## HfMnSe4 (C2/m, No. 12)
HSE06 results
theoretical band gap Eg: 0.0 eV

## VMnIrAu (Pmmm)
PBEsol results
remark: doubtful
bulk modulus K: 217 GPa

## Sc2STe2 (Cm, No. 8)
r2SCAN+D3(BJ) results
formation energy: -1.5 eV per atom

## Mg6SiGe3 (Imma, No. 74)
SevenNet-l3i5 (machine-learned potential) results
Voigt–Reuss–Hill shear modulus: 12.68 GPa
E_Hill: 35.18 GPa
max. Γ phonon freq. (computed cell): 258.8 1/cm
E − E(Amm2 ordering): 0.778 meV atom⁻¹
isotropic Poisson ratio (VRH): 0.388
isotropic aggregate VP: 4.604 km s⁻¹

## Sc5Fe4Ga (P4/mmm, No. 123)
vdW-DF2 results
net spin moment: 0.2 μB/atom

## BaVAsO6 (P-31m, No. 162)
B1WC results
theoretical band gap Eg: 3.0 eV

## NpBr3 (P63/m, No. 176), (0001)-plane biaxial strain: +1.6%
HSE03 results
volume per atom: 31 A^3/atom
measured: unstrained NpBr3 (P63/m): volume = 29.73 Å³/atom (diffraction)

## HgO (R3m, No. 160), lattice fixed to that of CdO
PBEsol results
reflectance at 589 nm: 24.51 %
real refractive index (589 nm): 2.586
optical extinction coefficient at a wavelength of 589 nm: 0.918
real refractive index (193 nm): 1.957
optical extinction coefficient at a wavelength of 193 nm: 0.410
measured: unstrained HgO (montroydite, orthorhombic, Pnma): refractive index = 2.5 (at 589 nm, single value)

## face-centered cubic Ar, at 1.5 GPa
PET-OMat-S+D3(BJ) (machine-learned potential) results
volume per atom: 33 A^3/atom

## Zr2PdAg3Al2 (P3m1, No. 156)
SOGGA results
volume per atom: 18 A^3/atom

## Ca4Ag3Ge (R-3m, No. 166), uniaxial strain ε = +0.8% along [11-20]
r2SCAN results
DOS within ~0.2 eV of EF: 0.419 states/eV per atom
strain energy per atom: 0.239 meV atom⁻¹
uniaxial stress (+ tensile, − compressive): 0.515 GPa

## K2HfTaO6 (P4/mmm, No. 123), P4/mmm chemical order, 33% hetero-pairs
SCAN+rVV10 results
remark: doubtful: it includes the strain energy of another functional's geometry
E − E(Fm-3m ordering): 20.59 meV atom⁻¹

## C9H10P2 (P21, No. 4)
HSE06+D3 results
theoretical direct gap Eg,dir: 4.242 eV

## BaSrAg2Sb2 (P-3m1, No. 164)
PET-MAD-S 1.6 (machine-learned potential) results
volume per atom: 30 A^3/atom

## Si3Se4 (C2/m)
TM results
remark: doubtful: it includes the strain energy of another functional's geometry
formation energy: -0.1 eV per atom

## NiAs-type IrSn (P63/mmc, No. 194)
HSE06 results
DOS within ~0.2 eV of EF: 0.301 states/eV per atom
Fermi velocity averaged over the Fermi surface: 9.914 10⁵ m/s

## LaPtGeSi (Cmcm, No. 63)
r2SCAN+SOC results
DOS within ~0.2 eV of EF: 0.327 states/eV per atom

## AlBSb2 (R3m, No. 160)
BLYP results
theoretical band gap Eg: 0.0 eV

## BaNb3O8 (P21/m, No. 11)
PBEsol results
DOS within ~0.4 eV of EF: 0.242 states/eV per atom

## MgLa2FeO6 (R-3, No. 148)
r2SCAN results
highest spin magnetic moment among all atomic sites: 1.811 Bohr magnetons

## Fe2AuCo2NiGa2 (P-4m2, No. 115)
PBEsol results
C13: 162.4 GPa
C33: 250.4 GPa
C44: 76.66 GPa
highest spin magnetic moment among all atomic sites: 2.705 Bohr magnetons
isotropic Poisson ratio (VRH): 0.347
isotropic aggregate VP: 4.999 km s⁻¹

## RbKCu2C4 (P-4m2, No. 115), at 2 GPa
PBEsol results
volume per atom: 21 A^3/atom

## Zr3TiSb2As2 (P-6m2, No. 187)
rMS-RPBEl results
DOS within ~0.4 eV of EF: 0.367 states/eV per atom

## Sn2VSe4Te2 (P3m1, No. 156)
PET-OMAD-S (machine-learned potential) results
remark: doubtful: it includes the strain energy of another functional's geometry
formation energy: -0.2 eV per atom